Cu3Ni2 (space group C2/m) was studied in rev-vdW-DF2, where its DOS near EF (about ±0.2 eV) equals 0.781 states/eV per atom.
Within DFT (PBEsol), LaGa3Al (space group I4mm) (remark: without LO-TO splitting) is found to have a highest Γ-point phonon frequency of 331 cm-1.
Measurements on TaC (Fm-3m) find a formation enthalpy of -35 kcal/mol (298 K). Within optB86b-vdW, tantalum(IV) carbide (space group P-62m) is found to have a formation energy of -0.17 eV atom⁻¹.
Within HSE06 hybrid DFT, LaTiAu2Ga (space group I-4m2) is found to have a compression modulus of 102 GPa.
Measurements on Cs3As (P63cm) find a volume of 46.77 Å³/atom (293 K, diffraction). tricesium arsenide (space group Fm-3m) was studied in AM05, where its cell volume per atom equals 42.4 Å³ per atom.
Within SCAN0, NaLiMgSe2 (space group I-4m2) is found to have a theoretical min. direct gap of 4.133 eV.
TaW4Ru (space group Cmm2) was studied in MACE-MPA-0 (machine-learned potential) (remark: without LO-TO splitting), where its highest Γ-point phonon frequency equals 188 cm-1.
Within HSE06 hybrid DFT, CaLa2Ru (space group P4/mmm) (remark: without LO-TO splitting) is found to have a highest Γ-point phonon frequency of 144 cm-1.
Ca3CoC4 (space group C2/m) was studied in PET-OMat-S (machine-learned potential) (remark: doubtful: it relaxed to a cell whose proportions differ from the given one's by over 8%), where its Hill-averaged shear modulus GH equals 29.24 GPa, its E_Hill equals 76.96 GPa, its isotropic Poisson ratio (VRH) equals 0.316, its vL (polycrystal) equals 5.968 km s⁻¹, its aggregate shear-wave velocity VS equals 3.096 km s⁻¹ and its θD from the mean sound velocity equals 414.1 K.
YLa (space group P-6m2) was studied in DFT (PBEsol), where its lowest zone-centre optic mode frequency (negative when imaginary) equals 52.92 cm-1.
Within r²SCAN+D3(BJ)+SOC, In2Ga4NP4As (space group P1) is found to have a formation energy of -0.39 eV atom⁻¹.
Within TASK, LaSbAs (space group P-6m2) (remark: doubtful) is found to have a mean magnitude of the group velocity on the Fermi surface of 7.826 10⁵ m/s.
Experimentally, Ga0.75Al0.25As (alloy, F-43m) has a band gap of 1.81 eV (film, 300 K, direct, reflectivity). Within HSE06 hybrid DFT, ordered Ga0.75Al0.25As (space group Cm) (using the Ga3AlP4 cell parameters) is found to have a theoretical energy gap of 0.67 eV.
Within DFT (PBEsol), BaMgBO3F (space group P-6) is found to have an ε(0) of 9.1.
Al4BN5 (space group R3m) was studied in HSE06 hybrid DFT, where its average electron effective mass equals 0.38 mₑ.
As measured, MgSe (phase not stated) has a refractive index of 2.42 (at 589 nm). As measured, MgSe (rock-salt, Fm-3m) has an electronic permittivity of 5.95. magnesium selenide (space group R3m) was studied in DFT (PBEsol), where its lowest zone-centre optic mode frequency (negative when imaginary) equals 40.70 cm-1, its average ε∞ equals 4.758, its n∞ (orientational average) equals 2.181 and its ne − no equals 0.014.
BaSeS (space group Cmcm) was studied in HSEsol, where its theoretical min. direct gap equals 1.978 eV.
Within DFT (PBEsol), Ba2SiSe4 (space group P21/m) is found to have an average ε∞ of 5.979 and a n∞ (orientational average) of 2.445.
Y2C3N6 (space group C2/m) (-1.5% biaxial strain parallel to (001)) was studied in r2SCAN meta-GGA, where its cell volume per atom equals 12.4 Å³ per atom.
Na2CsNbO4 (space group I-42m) (-1% biaxial strain in the (001) plane) was studied in DFT (PBEsol), where its cell volume per atom equals 17.5 Å³ per atom.
Ta3CN2 (space group Amm2) was studied in HSE06 hybrid DFT (remark: without LO-TO splitting), where its highest Γ-point phonon frequency equals 770 cm-1.
Hg3In3AsP2Se3 (space group Cm) was studied in r²SCAN+rVV10 (remark: doubtful: it includes the strain energy of another functional's geometry), where its mixing energy relative to HgInAsSe and HgInPSe in the R3m structure equals 0.240 meV/atom.
Within DFT (PBEsol), Al2SSe2 (space group Cc) is found to have an ε(0) of 9.5.
ordered Mg0.4Hg0.2Zn0.4Se (space group I-4m2) was studied in HSE06 hybrid DFT, where its theoretical energy gap equals 1.90 eV.